## chalcopyrite copper aluminum selenide
PBE results
lattice parameter along the a axis: 5.647 Å
cell parameter along the c axis: 11.16 Å
crystallographic density Dx: 4.639 g/cm^3
average distance from each atom to its closest neighbor: 2.433 Å
minimum distance between any two atoms: 2.430 Å
observed: a = 5.606, c = 10.9 Å (powder), density = 4.7 g/cm³ (chalcopyrite)

## TaVP₂ (space group C2, no. 5), Fe incorporated on the vanadium sublattice (Fe_{V}) (site 2 of 2), 16.7% Fe
PBEsol results
lattice parameter along the a axis: 4.576 Å
unit-cell parameter b: 10.97 Å
cell parameter along the c axis: 7.172 Å
average nearest-neighbor distance at the 6-coordinate dopant site: 2.407 Å
atomic volume change ΔΩ/Ω0: -0.416 %

## Cd2Zn3S5 (space group Cm), B substituting for Zn (site 2 of 3), 1 in 9
PBEsol results
lattice parameter along the a axis: 6.705 Å
unit-cell parameter b: 3.869 Å
cell parameter along the c axis: 16.26 Å
average nearest-neighbor distance at the 4-coordinate dopant site: 1.995 Å
atomic volume change ΔΩ/Ω0: -1.815 %

## InGa₂SbAs₂ (space group P3m1, no. 156), Cd incorporated on the Ga sublattice (Cd_{Ga}) (next to 1 As and 3 Sb), 25% Cd
PBEsol results
lattice parameter along the a axis: 4.186 Å
cell parameter along the c axis: 10.69 Å
average nearest-neighbor distance at the 4-coordinate dopant site: 2.729 Å
atomic volume change ΔΩ/Ω0: 1.787 %

## TiTaAl₄ (space group Imma, no. 74), Si incorporated on the Al sublattice (Si_{Al}) (site 2 of 4), 1 in 16
PBE results
lattice parameter along the a axis: 3.939 Å
unit-cell parameter b: 3.968 Å
cell parameter along the c axis: 24.52 Å
average nearest-neighbor distance at the 12-coordinate dopant site: 2.798 Å
atomic volume change ΔΩ/Ω0: -0.663 %

## CdZn2O3 (space group P3m1), Mg substituting for Zn (site 3 of 4), 1 in 12
PBE results
lattice parameter along the a axis: 3.384 Å
cell parameter along the c axis: 16.74 Å
average nearest-neighbor distance at the 4-coordinate dopant site: 2.014 Å
atomic volume change ΔΩ/Ω0: -0.076 %

## K2AuSb (space group Cmcm)
PBE results
lattice parameter along the a axis: 10.64 Å
unit-cell parameter b: 7.882 Å
cell parameter along the c axis: 6.710 Å
crystallographic density Dx: 4.686 g/cm^3
average distance from each atom to its closest neighbor: 3.133 Å
average distance from Au to its 2 nearest neighbors: 2.683 Å
observed: a = 10.459 Å (powder diffraction, on the paper's own axes)

## LiAgGa₂S₄ (space group Fmm2, no. 42)
PBEsol results
lattice parameter along the a axis: 7.462 Å
unit-cell parameter b: 7.464 Å
cell parameter along the c axis: 11.77 Å
crystallographic density Dx: 3.874 g/cm^3
average distance from each atom to its closest neighbor: 2.345 Å
average distance from Ag to its 4 nearest neighbors: 2.490 Å

## GaVC₂ (space group P3m1, no. 156), Ge incorporated on the Ga sublattice (Ge_{Ga}) (4-fold site), 1 in 8
PBEsol results
lattice parameter along the a axis: 3.364 Å
cell parameter along the c axis: 9.402 Å
average nearest-neighbor distance at the 4-coordinate dopant site: 1.989 Å
atomic volume change ΔΩ/Ω0: -0.039 %

## Sc₄O₃Se₂S (space group C2, no. 5)
PBE results
lattice parameter along the a axis: 10.20 Å
unit-cell parameter b: 5.978 Å
cell parameter along the c axis: 6.475 Å

## Sn4SSeTe2 (space group P2/m), under -1.5% of biaxial strain in the (001) plane (on the ordered crystal's own axes)
PBE results
lattice parameter along the a axis: 7.412 Å
unit-cell parameter b: 4.297 Å
cell parameter along the c axis: 7.682 Å

## MgCd₂ZnO₄ (space group Amm2, no. 38)
PBE results
lattice parameter along the a axis: 3.423 Å
unit-cell parameter b: 8.786 Å
cell parameter along the c axis: 8.036 Å
crystallographic density Dx: 5.201 g/cm^3
average distance from each atom to its closest neighbor: 2.040 Å
average distance from O to its 2 nearest neighbors: 2.004 Å

## Ga₃AlN₃P (space group Cm, no. 8)
r2SCAN results
lattice parameter along the a axis: 12.34 Å
unit-cell parameter b: 3.333 Å
cell parameter along the c axis: 5.764 Å
cell angle beta (conventional cell): 117.7 degrees

## Li₂MgAg₄Zn (space group R3̄m, no. 166)
PBE results
lattice parameter along the a axis: 4.547 Å
cell parameter along the c axis: 22.30 Å

## carbon (space group R3̄m, no. 166)
rev-vdW-DF2 results
lattice parameter along the a axis: 2.465 Å
cell parameter along the c axis: 20.55 Å
crystallographic density Dx: 2.213 g/cm^3
average distance from each atom to its closest neighbor: 1.423 Å
average spacing between neighboring layers: 3.424 Å
observed: C (phase not stated): density = 3.52 g/cm³ (single crystal, 298 K, listed as crystal)

## Pb₄SSe₃ (space group C2/m, no. 12)
r2SCAN results
lattice parameter along the a axis: 7.502 Å
unit-cell parameter b: 4.333 Å
cell parameter along the c axis: 14.37 Å
crystallographic density Dx: 7.925 g/cm^3
average distance from each atom to its closest neighbor: 3.054 Å
average distance from S to its 6 nearest neighbors: 3.008 Å

## InGaAl2O6 (space group Cm)
PBE results
lattice parameter along the a axis: 12.49 Å
unit-cell parameter b: 3.095 Å
cell parameter along the c axis: 5.948 Å

## Fe₆Co₆PtNi (space group P4mm, no. 99)
PBE results
lattice parameter along the a axis: 2.853 Å
cell parameter along the c axis: 20.29 Å

## GeSi5N8 (space group I-4), Bi substituting for Si (site 1 of 2), 1 in 10
PBEsol results
lattice parameter along the a axis: 6.593 Å
cell parameter along the c axis: 6.746 Å
average nearest-neighbor distance at the 4-coordinate dopant site: 2.189 Å
atomic volume change ΔΩ/Ω0: 6.011 %

## HfCoNiSi₂ (space group C2/m, no. 12)
PBEsol results
lattice parameter along the a axis: 10.30 Å
unit-cell parameter b: 3.690 Å
cell parameter along the c axis: 7.387 Å

## MgZn₂O₃ (space group P3m1, no. 156), Au incorporated on the Mg sublattice (Au_{Mg}), under +0.75% of biaxial strain in the (0001) plane ({111} on the underlying cubic axes), 1 in 4
PBE results
lattice parameter along the a axis: 3.295 Å
cell parameter along the c axis: 8.112 Å
average nearest-neighbor distance at the 4-coordinate dopant site: 2.254 Å
atomic volume change ΔΩ/Ω0: 2.265 %

## ScInGaN₃ (space group P3m1, no. 156), Si incorporated on the Ga sublattice (Si_{Ga}), 1 in 4
PBEsol results
lattice parameter along the a axis: 3.135 Å
cell parameter along the c axis: 7.677 Å
average nearest-neighbor distance at the 6-coordinate dopant site: 2.028 Å
atomic volume change ΔΩ/Ω0: -1.159 %

## In₂Ga₂P₃As (space group Pmm2, no. 25), Ge incorporated on the P sublattice (Ge_{P}) (site 2 of 2), 8.33% Ge
PBEsol results
lattice parameter along the a axis: 4.046 Å
unit-cell parameter b: 8.028 Å
cell parameter along the c axis: 5.768 Å
average nearest-neighbor distance at the 4-coordinate dopant site: 2.496 Å
atomic volume change ΔΩ/Ω0: 0.752 %

## Tl₂VCS (space group P6̄m2, no. 187), P incorporated on the C sublattice (P_{C}), 1 in 7
PBEsol results
lattice parameter along the a axis: 3.529 Å
cell parameter along the c axis: 9.268 Å
average nearest-neighbor distance at the 3-coordinate dopant site: 2.362 Å
atomic volume change ΔΩ/Ω0: 3.107 %

## GaAlSb₂ (space group R3m, no. 160), Zn incorporated on the Al sublattice (Zn_{Al}), 1 in 7
PBE results
lattice parameter along the a axis: 4.388 Å
cell parameter along the c axis: 21.55 Å
average nearest-neighbor distance at the 4-coordinate dopant site: 2.650 Å
atomic volume change ΔΩ/Ω0: -0.507 %

## lanthanum lutetium oxide (space group Pnma, no. 62), Cl incorporated on the O sublattice (Cl_{O}) (4-fold site), 4.17% Cl
PBEsol results
lattice parameter along the a axis: 5.960 Å
unit-cell parameter b: 8.538 Å
cell parameter along the c axis: 5.829 Å
average nearest-neighbor distance at the 4-coordinate dopant site: 2.671 Å
atomic volume change ΔΩ/Ω0: 3.034 %

## lanthanum sesquioxide (space group P6/mmm, no. 191)
PBE results
lattice parameter along the a axis: 6.367 Å
cell parameter along the c axis: 3.285 Å

## 3C-metallic silver, substitutional Pt impurity (Pt_{Ag}), 1 in 27
LDA results
lattice parameter along the a axis: 3.997 Å
average nearest-neighbor distance at the 12-coordinate dopant site: 2.818 Å
atomic volume change ΔΩ/Ω0: -0.439 %

## WMoSe2Te2 (space group P3m1), V substituting for W, 1 in 4
rev-vdW-DF2 results
lattice parameter along the a axis: 3.431 Å
cell parameter along the c axis: 13.42 Å
average nearest-neighbor distance at the 6-coordinate dopant site: 2.595 Å
atomic volume change ΔΩ/Ω0: -0.575 %

## hexagonal barium cobaltate, Sr incorporated on the Ba sublattice (Sr_{Ba}), 16.7% Sr
r2SCAN results
lattice parameter along the a axis: 5.617 Å
cell parameter along the c axis: 4.702 Å
average nearest-neighbor distance at the 12-coordinate dopant site: 2.852 Å
atomic volume change ΔΩ/Ω0: -1.483 %

## Ti₂SiGe (space group P6̄m2, no. 187)
PBEsol results
lattice parameter along the a axis: 3.480 Å
cell parameter along the c axis: 6.454 Å
crystallographic density Dx: 4.818 g/cm^3
average distance from each atom to its closest neighbor: 2.567 Å
minimum distance between any two atoms: 2.557 Å

## InGa2AlO6 (space group Cm), Co substituting for Ga (site 1 of 2), 1 in 6
PBEsol results
lattice parameter along the a axis: 12.42 Å
unit-cell parameter b: 3.097 Å
cell parameter along the c axis: 5.928 Å
average nearest-neighbor distance at the 4-coordinate dopant site: 1.857 Å
atomic volume change ΔΩ/Ω0: 0.129 %